Computed values

When RbBe2BO3F2 (R32) is measured, the volume is 12.53 Å³/atom (293 K, diffraction). DFT-r2SCAN gives RbBe2BO3F2 in R32 a V/N of 12.5 Å^3/atom. PET-OMat-S (machine-learned potential) gives tetragonal SnSi₂Ge₃ in I4̄m2 (-0.75% biaxial strain in the (001) plane) a V/N of 24.2 Å^3/atom. DFT-PBE predicts that Ta₂GaC MAX phase in P6₃/mmc (+0.5% uniaxial strain along [0001]) has a V/N of 14.4 Å^3/atom. In experiments on unstrained TiO2 (P42/mnm), the volume is 10.41 Å³/atom (diffraction). DFT-PBE predicts that rutile TiO2 in P42/mnm (+1.5% biaxial strain in the (100) plane) has a V/N of 10.8 Å^3/atom. PBE+D3(BJ) gives AuAgO8Br2 in R3m a V/N of 26.1 Å^3/atom. DFT-PBEsol predicts that monoclinic TaNb₂AsO₁₀ in Pm (at 8 GPa) has a V/N of 12.7 Å^3/atom. In experiments on CuSO4 (Pnma), the volume is 11.27 Å³/atom (100 K, diffraction). DFT (LDA) gives cubic copper sulfate in F4̄3m a V/N of 19.5 Å^3/atom. PET-OMAD-S (machine-learned potential) gives defect chalcopyrite zinc indium telluride a V/N of 32.6 Å^3/atom.